Computed values

We ran MACE-MPA-0 (machine-learned potential) on Cu6TaVSe8 (space group P-4m2) (+2% biaxial strain in the (001) plane) and found that its cell volume per atom is 24 Å³/atom.
In experiments on SiO2 (P42/mnm), the volume is 7.76 Å³/atom (diffraction). We ran PBEsol on stishovite (silicon dioxide) (space group P4_2/mnm) and found that its cell volume per atom is 8 Å³/atom.
When TiSnBa2O6 (space group P4mm) (initial structure: Pm) is calculated with r²SCAN, the cell volume per atom is 14 Å³/atom.
When Hf3GeO8 (space group Cmmm) is calculated with LAK, the cell volume per atom is 10 Å³/atom.
In experiments on unstrained GaLi2 (Cmcm), the volume is 15.83 Å³/atom (diffraction). When GaLi2 (space group Cmcm) (+1% (010) biaxial strain) is calculated with r²SCAN (remark: doubtful), the cell volume per atom is 15 Å³/atom.
In experiments on unstrained Co2P (Pnma), the volume is 10.92 Å³/atom (diffraction). When Co2P (dicobalt phosphide) (space group Fm-3m) (+2.25% (001) biaxial strain) is calculated with PET-OMat-S (machine-learned potential), the cell volume per atom is 12 Å³/atom.
As measured, CuCrS2 (R3m) has a volume of 16.35 Å³/atom (300 K, diffraction). We ran MACE-MPA-0 (machine-learned potential) on CuCrS2 (copper chromium disulfide) (space group R-3m) and found that its cell volume per atom is 19 Å³/atom.
When ordered In0.125Ga0.625Sc0.25N (space group P-42m) (-2% [001] uniaxial strain) is calculated with PBEsol, the cell volume per atom is 12 Å³/atom.
When Co7Mo3Ti3 (space group R3m) (-1.5% (11-20) biaxial strain) is calculated with PBEsol, the cell volume per atom is 12 Å³/atom.
When ordered Ge0.5Sn0.5BrI (space group R3m) is calculated with rev-vdW-DF2, the cell volume per atom is 35 Å³/atom.
We ran PBEsol on RuIrAg2Al5 (space group Pmm2) and found that its cell volume per atom is 18 Å³/atom.
Experimentally, LiH2N (I-4) has a volume of 8.15 Å³/atom (diffraction). We ran PBEsol+SOC on α-LiH2N and found that its cell volume per atom is 8 Å³/atom.
When TaO2F (tantalum dioxyfluoride) (space group P4_2/mmc) (6 GPa) is calculated with PET-MAD-S 1.6 (machine-learned potential), the cell volume per atom is 15 Å³/atom.
When ScTiLa2O6 (space group P4/mmm) is calculated with LDA, the cell volume per atom is 12 Å³/atom.
We ran PBE on PtNi (space group R-3m) and found that its cell volume per atom is 14 Å³/atom.
In experiments on Fe (Fm-3m), the volume is 11.89 Å³/atom (diffraction). When gamma-iron is calculated with r²SCAN (remark: not the ground state; doubtful), the cell volume per atom is 12 Å³/atom.